formula & symmetry & system & measured & method & remark & result \\
\hline
L12 Fe3Pt & Pm-3m & - & volume 12.97 Å³/atom (diffraction) & r2SCAN+rVV10 & - & volume 13.0 Å³/atom \\
spinel MgGa$_{2}$O$_{4}$ & Fd$\bar{3}$m & -3% biaxial strain in (001), no Poisson relaxation & - & DFT (PBEsol) & - & mean electron mass 0.30 m_e \\
hexagonal MoN & P6$_{3}$/mmc & under uniaxial strain of +1.6% in the [0001] direction & - & DFT-LDA & - & density of states within about 0.2 eV of the Fermi level 0.389 states/eV per atom; energy relative to the unstrained cell 5.989 meV/atom; uniaxial stress, positive in tension 11.81 GPa \\
trigonal Sn$_{3}$Si$_{3}$C$_{4}$Ge$_{2}$ & P3m1 & under uniaxial strain of -1% in the [1$\bar{1}$00] direction & - & vdW-DF-cx & - & density of states within about 0.4 eV of the Fermi level 0.149 states/eV per atom \\
monoclinic MgZn$_{5}$O$_{6}$ & Cm & under uniaxial strain of +2.4% in the [001] direction & - & rigid-ion Morse (force field) & - & volume 11.8 Å³/atom \\
monoclinic MnHg$_{2}$Te$_{3}$ & Cm & [010]–[001] shear strain: +1.5% & - & DFT-LDA & - & largest spin moment on one atom 3.844 μB; energy relative to the unstrained cell 0.250 meV/atom; shear stress 0.172 GPa \\
monoclinic Pt$_{5}$RuGe$_{2}$Si & Pm & (100) plane strained biaxially by +2% & - & DFT (PBE) & - & lattice constant a 6.261 Å; lattice constant b 3.830 Å; lattice constant c 6.597 Å; density 14.79 g/cm³; mean distance to the nearest neighbour 2.443 Å; shortest distance from Si to its first shell of neighbours 2.353 Å \\
MnZn & Pm-3m & - & - & DFT (PBEsol) & without LO-TO splitting & top optical phonon 253 cm-1 \\
4H-Ge & P63/mmc & +0.75% biaxial strain in the (10-10) plane & - & Tersoff (force field) & - & lowest optical phonon at the zone centre (negative if imaginary) 75.17 cm⁻¹ \\
monoclinic ZrRuGe$_{2}$Si$_{2}$ & C2 & under uniaxial strain of -1% in the [010] direction & - & DFT (PBE) & doubtful: the average over energy may be far from the value at the Fermi level itself, and can even change the other way & density of states within about 0.2 eV of the Fermi level 0.289 states/eV per atom \\
Zn8Se7Te & R3m & -0.75% uniaxial strain along [0001] & - & DFT (PBEsol) & - & mean transverse strain 0.188 % \\
In6P5As & P3m1 & - & - & GFN1-xTB (tight binding) & without LO-TO splitting & top optical phonon 350 cm-1 \\
CsCu2I3 & Cmcm & - & - & r2SCAN meta-GGA & - & calculated smallest direct gap 2.632 eV \\
La3YSc4O12 & Im-3m & - & - & SCAN & - & mean electron mass 0.63 m_e \\
orthorhombic RbScOSe & Pmm2 & - & - & HSEsol & - & calculated smallest direct gap 1.334 eV \\
KBBF (KBe$_{2}$BO$_{3}$F$_{2}$) & - & (0001) plane strained biaxially by -1.5% & - & DFT-LDA & - & hole mass (harmonic mean over directions) 2.111 m_e \\
FeYAsS & P4/nmm & spins alternating (100) planes & - & DFT (PBE) & - & density 5.422 g/cm³; mean distance to the nearest neighbour 2.536 Å \\
orthorhombic TiSnTe$_{4}$ & Imma & - & - & DFT (PBEsol) & - & density 6.369 g/cm³; mean distance to the nearest neighbour 2.791 Å; lattice constant a 7.580 Å; lattice constant b 8.085 Å; lattice constant c 11.52 Å; mean distance from the Te site to its 3 nearest neighbours 2.860 Å \\
trigonal ordered Ge$_{0.125}$Si$_{0.875}$C & P3m1 & - & - & PET-MAD-S 1.6 (machine-learned potential) & - & energy of formation -0.25 eV/atom \\
monoclinic Zn$_{4}$SSe$_{2}$Te & Pm & - & - & Stillinger-Weber (force field) & - & shear modulus (Hill average) 34.33 GPa; Young's modulus (Hill average) 90.10 GPa \\
MgZnO2 & R3m & +2.4% biaxial strain in the (0001) plane & Mg0.5Zn0.5O (alloy): band gap 4.5 eV (film, metastable solid solution) & PBE0 & - & calculated band gap 3.99 eV \\
tetragonal CoPdNi$_{6}$ & P4/mmm & - & - & EAM (force field) & - & volume 11.5 Å³/atom \\
tetragonal Fe$_{3}$Pd$_{2}$ & I4/mmm & - & - & DFT (PBE) & - & density of states within about 0.2 eV of the Fermi level 0.716 states/eV per atom; spin polarisation near the Fermi level -61.98 %; largest spin moment on one atom 2.970 μB \\
cubic RuCu & Pm$\bar{3}$m & - & - & DFT (PBE) & - & density of states within about 0.2 eV of the Fermi level 1.198 states/eV per atom; mean Fermi velocity 3.900 10⁵ m/s \\
tetragonal Ti$_{4}$Cu$_{5}$Ni & P4/mmm & - & - & MACE-MPA-0 (machine-learned potential) & - & volume 14.0 Å³/atom \\
trigonal SnPtS$_{4}$ & P3m1 & - & - & PBE+D3(BJ) & - & volume 20.5 Å³/atom \\
tetragonal ordered Ge$_{0.5}$Si$_{0.5}$O$_{2}$ & I$\bar{4}$ & (110) plane strained biaxially by -1.2% & - & DFT (PBE) & - & calculated smallest direct gap 5.391 eV \\
ZrNb3WC5 & R3m & - & - & DFT (PBEsol) & - & calculated band gap 0.00 eV \\
ordered W$_{0.5}$Mo$_{0.5}$O$_{2}$ & - & freestanding sheet & - & DFT (PBE) & - & mean distance to the nearest neighbour 2.034 Å; height between the outermost atoms 2.459 Å; lattice constant a 2.831 Å; lattice constant b 4.904 Å; mean distance from the O site to its 3 nearest neighbours 2.045 Å \\
L11 NiCu & - & - & - & DFT (PBEsol) & - & mean Fermi velocity 3.495 10⁵ m/s; energy relative to the P4/mmm structure -38.06 meV/atom \\
tetragonal WSe$_{3}$ & P4/ncc & (001) plane strained biaxially by -3% & - & GFN1-xTB (tight binding) & - & mean electron mass 1.13 m_e \\
trigonal Nb$_{5}$MoC$_{3}$B$_{3}$ & P3m1 & - & - & r2SCAN meta-GGA & - & volume 11.6 Å³/atom \\